With HSE06@PBE, we obtain for a 2D form of LaOI [P4/nmm] (number of layers: 1) a calculated Eg of 5.4 eV. When bulk LaOI (P4/nmm) is measured, the band gap is 4.82 eV (powder, diffuse reflectance).
With DFT-HSE06, we obtain for wurtzite GaAs [P6_3mc] a calculated Eg of 1.5 eV. In the lab, GaAs (zincblende, F-43m) shows a band gap of 1.42 eV (300 K, spectroscopic ellipsometry).
Calculations on the (110) surface of AlSb [F-43m] (4.4 Å film) with DFT-HSE06 yield a calculated Eg of 2.1 eV. Experimentally, bulk AlSb (zincblende, F-43m) has a band gap of 1.6 eV (0 K).
With DFT-r2SCAN, we obtain for CdMgSSe (11-20) [P3m1] (d_slab = 4.2 Å) a calculated Eg of 3.2 eV.